{"formula": "MgZn2O3", "sg": "#146", "case": "at 5 GPa", "xc": "rigid-ion Morse (force field)", "volume [Å³ per atom]": 11.4}
{"formula": "Pb2HfTiO6", "sg": "#123", "xc": "DFT-PBEsol", "volume [Å³ per atom]": 12.9}
{"formula": "GaP", "sg": "#166", "case": "-0.8% biaxial strain in the (10-10) plane", "xc": "DFT-PBE", "volume [Å³ per atom]": 20.7, "observed": "unstrained GaP (F-43m): volume = 20.24 Å³/atom (diffraction)"}
{"formula": "La2Ag2ZnSn", "sg": "#7", "xc": "DFT (r2SCAN)", "volume [Å³ per atom]": 25.1}